{"compound": "rhombohedral Y3Te4", "space_group": "R-3m", "method": "GGA-PBE", "volume [Å³ per atom]": 34.3}
{"compound": "Co2B", "space_group": "P6222", "experiment": "Co2B (I4/mcm): ordered moment = 0.764 μB (for Co, saturation magnetization), saturation moment per atom = 0.507 μB (printed per 3d atom)", "method": "r2SCAN meta-GGA", "largest atomic moment [μB]": 1.47, "magnetisation [T]": 1.23, "size of the spin polarisation at Fermi level [%]": 72, "lead of parallel spins over the best other order [meV per magnetic atom]": 65}
{"compound": "cubic Au2TiAl", "space_group": "Fm-3m", "method": "the RPA on formation and cohesion (on PBEsol's orbitals)", "cohesive energy by the RPA [eV per atom]": 3.97}
{"compound": "Y2NCl3", "space_group": "Ibam", "method": "DD-r²SCANH with spin-orbit coupling", "excess of the least direct gap over the band gap by DD-r2SCANH [eV]": 0.04}
{"compound": "triclinic Ta3Sb2O10F", "space_group": "P1", "method": "r²SCAN+rVV10", "bulk modulus [GPa]": 61}
{"compound": "orthorhombic BiCuI4", "space_group": "Imma", "method": "r²SCAN+rVV10", "volume [Å³ per atom]": 36.8}
{"compound": "tetragonal YOI", "space_group": "P4/nmm", "method": "r²SCAN+rVV10", "density [g/cm³]": 5.44, "energy above competing phases [meV/atom]": -121, "cohesive energy [eV/atom]": 5.93}
{"compound": "hexagonal NaRaAs", "space_group": "P-62m", "method": "r²SCAN+rVV10", "volume [Å³ per atom]": 31.9}
{"compound": "rock-salt ZnTe", "space_group": "Fm-3m", "experiment": "ZnTe (F-43m): volume = 28.22 Å³/atom (diffraction)", "method": "GGA-PBE", "volume [Å³ per atom]": 24.0}
{"compound": "tetragonal Sr2ZnN2", "space_group": "I4/mmm", "method": "HSE06 hybrid DFT", "computed band gap [eV]": 1.69}
{"compound": "triclinic (PHClF)(PClF2)", "space_group": "P1", "method": "r2SCAN meta-GGA", "volume [Å³ per atom]": 22.3}
{"compound": "monoclinic Li2Mn2Hg13O3", "space_group": "P2/m", "method": "r2SCAN meta-GGA", "energy of formation [eV per atom]": -0.66}
{"compound": "CsLuSe2", "space_group": "P-6m2", "method": "r²SCAN+rVV10", "volume [Å³ per atom]": 30.4}
{"compound": "tetragonal Cs2LiLaBi2", "space_group": "P4_2/nmc", "method": "r2SCAN meta-GGA", "net moment [μB per atom]": 0.00}
{"compound": "orthorhombic YGa3Al4O12", "space_group": "Pmmn", "system": "spin polarization neglected", "method": "r2SCAN meta-GGA", "energy of formation [eV per atom]": -2.85}
{"compound": "LuTaO4", "space_group": "I41/a", "experiment": "LuTaO4 (phase not stated): density = 9.75 g/cm³", "method": "GGA-PBE", "density [g/cm³]": 9.50, "energy above competing phases [meV/atom]": 18, "cohesive energy [eV/atom]": 7.33}
{"compound": "orthorhombic Rb2NiO3", "space_group": "Cmcm", "method": "r2SCAN meta-GGA", "computed band gap [eV]": 0.41}
{"compound": "Li2Au2Si", "space_group": "Fdd2", "method": "r2SCAN meta-GGA", "net moment [μB per atom]": 0.00}
{"compound": "trigonal Mn2WO6", "space_group": "P-31c", "method": "GGA-PBE", "density [g/cm³]": 6.65, "energy above competing phases [meV/atom]": 43, "cohesive energy [eV/atom]": 5.72}
{"compound": "monoclinic CsCuFeF6", "space_group": "C2/c", "method": "r²SCAN+U", "net moment [μB per atom]": 0.00}
{"compound": "cubic Cu2B6S3", "space_group": "F4_132", "system": "spin polarization neglected", "method": "r²SCANh", "volume [Å³ per atom]": 12.3}
{"compound": "NaLiTe", "space_group": "Pnma", "experiment": "volume = 25.07 Å³/atom (diffraction)", "method": "r²SCAN+rVV10", "volume [Å³ per atom]": 24.1}
{"compound": "triclinic CrReO4F2", "space_group": "P1", "method": "r²SCAN+U", "volume [Å³ per atom]": 12.3}
{"compound": "tetragonal ThNF", "space_group": "P4/nmm", "method": "HSE06 hybrid DFT", "volume [Å³ per atom]": 16.4}